Simulation summary

ScMg5Au4 (Pmn21) by r²SCAN → volume 18.6 Å³/atom
Mo3Si2O13 (P1) by r²SCAN → volume 14.2 Å³/atom
Li2MnPt2 (I4/mmm) by r²SCAN → volume 13.9 Å³/atom
RbKNiP2 (Cmcm) by r²SCAN → volume 25.2 Å³/atom
LiBeF3 (Pbca) by r2SCAN0 → volume 9.1 Å³/atom
LiNiFeO4 (C2/m) by r²SCAN → volume 9.7 Å³/atom
MoN (Pnma) by r²SCAN → volume 10.1 Å³/atom [experiment: MoN (P63mc): volume 10.01 Å³/atom (diffraction)]
Ac2NiH6 (P21/m) by r²SCAN → volume 14.1 Å³/atom
RbH (Cmcm) by r2SCAN+rVV10 → volume 23.9 Å³/atom [experiment: RbH (Fm-3m): volume 27.50 Å³/atom (diffraction)]
Ag2BaGeSe4 (I222) by GGA-PBE → volume 27.9 Å³/atom [experiment: volume 26.44 Å³/atom (diffraction)]
Cs4HfTe4 (P-43m) by r2SCAN+rVV10 → volume 49.0 Å³/atom
CaC2 (C2/m) by r²SCAN → volume 16.2 Å³/atom [experiment: CaC2 (P-1): volume 16.32 Å³/atom (diffraction)]